HSE06 hybrid DFT predicts that Ba4Hf3O10 (space group I4/mmm) (at 8 GPa) has a calculated VBM–CBM gap of 5.28 eV.

r2SCAN-L gives Hf3TiN4 (space group Pmmm, no. 47) a V/N of 11.1 Å³/atom.

r2SCAN meta-GGA predicts that AgSiSb (space group R3m, no. 160) has an enthalpy of formation of 0.25 eV/atom.

PBEsol+SOC predicts that In6N5As (space group P31m, no. 157) has a calculated VBM–CBM gap of 0.00 eV.

PET-OMat-S (machine-learned potential) predicts that Rb2Ga2Br5Cl (space group P1, no. 1) has an enthalpy of formation of -1.42 eV/atom.

r2SCAN meta-GGA gives MgZn5S3Te3 (space group P3m1, no. 156) a V/N of 24.6 Å³/atom.

DFT-LDA predicts that RhTeS2 (space group C2/m, no. 12) has an enthalpy of formation of -0.42 eV/atom.

PET-OMat-S (machine-learned potential) predicts that Cu2AlGaCl8 (space group C2, no. 5) has a Voigt–Reuss–Hill shear modulus of 5.21 GPa, an E_VRH of 12.25 GPa, a maximum zone-centre vibrational frequency of the computational cell of 471.7 cm^-1, an energy of mixing ΔE_mix (reference states: CuGaCl4 and CuAlCl4, both in space group I-4) of 0.004 meV per atom, a ν (Hill average) of 0.175 and a polycrystalline longitudinal elastic wave velocity v_l of 2.282 km s⁻¹.

r2SCAN meta-GGA predicts that Bi7SbO12 (space group P1, no. 1) has an ε_∞ (isotropic average) of 5.090 and a mean long-wavelength refractive index of 2.256.

r2SCAN+rVV10 gives HfPt (space group P4/nmm) a D(E) averaged from about 0.2 eV below to about 0.2 eV above E_F of 0.716 states/eV per atom and a mean Fermi velocity ⟨v_F⟩ of 4.168 10⁵ m/s.

SCAN gives YTlSe2 (space group P63/mmc) a calculated VBM–CBM gap of 1.47 eV.

GGA-PBEsol gives ZnSiSb2 (space group I-42d, no. 122) a V/N of 27.1 Å³/atom.

LDA+SOC gives NiFeSe2 (space group P-4m2) (remark: not the ground state) a calculated VBM–CBM gap of 0.00 eV.

HSE06 hybrid DFT gives ilmenite-type CuVO3 (space group R-3, no. 148) a calculated VBM–CBM gap of 1.69 eV.

In experiments on unstrained Bi (R-3m), the smallest direct gap is 0.01 eV (semimetal, gap at L point, approximate). r2SCAN+D4 gives rhombohedral Bi (+1.6% biaxial strain in the (11-20) plane) a calculated VBM–CBM gap of 0.00 eV.

In the lab, unstrained Mg2GeO4 (Fd-3m) shows a volume of 10.01 Å³/atom (diffraction). PET-OMat-S (machine-learned potential) predicts that Mg2GeO4 (space group Imma, no. 74) (+1% uniaxial strain along [001]) has a V/N of 10.7 Å³/atom.